With SevenNet-0 (machine-learned potential), we obtain for TlInZr2O6 in Amm2 a lowest optical phonon at the zone centre (negative if imaginary) of -25.83 cm⁻¹.
With HSEsol, we obtain for an isolated sheet of C (remark: doubtful) a work function of 4.33 eV.
Calculations on Cd6S3Se2Te in P4/mmm (at 4 GPa) with PBE+D3(BJ) yield a volume of 21.4 Å³/atom.
With GGA-PBEsol, we obtain for W3Re in Immm (-0.8% uniaxial strain along [010]) a density of states within about 0.2 eV of the Fermi level of 0.635 states/eV per atom, a mean Fermi velocity of 6.292 10⁵ m/s, an energy relative to the unstrained cell of 1.330 meV/atom and a uniaxial stress, positive in tension of -3.157 GPa.
With GW (G0W0 from PBE), we obtain for AlAs (uniaxial [001] strain of +4.5%) a computed smallest direct gap of 2.415 eV. In the lab, unstrained AlAs (F-43m) shows a smallest direct gap of 3.13 eV (Γ point).
Calculations on AgAuCuIn in P3m1 with GGA-PBEsol yield a density of states within about 0.2 eV of the Fermi level of 0.231 states/eV per atom.
With rev-vdW-DF2, we obtain for molybdite (MoO3) (uniaxial [100] strain of +1%) a computed smallest direct gap of 2.614 eV. In experiments on MoO3 (orthorhombic alpha-MoO3, Pnma), the smallest direct gap is 3.2 eV (nanostructure, diffuse reflectance spectroscopy).
Calculations on PtRhAl4 in P4/mmm (+4.5% [100] uniaxial strain, lateral dimensions fixed) with RPBE yield a density of states within about 0.2 eV of the Fermi level of 0.429 states/eV per atom.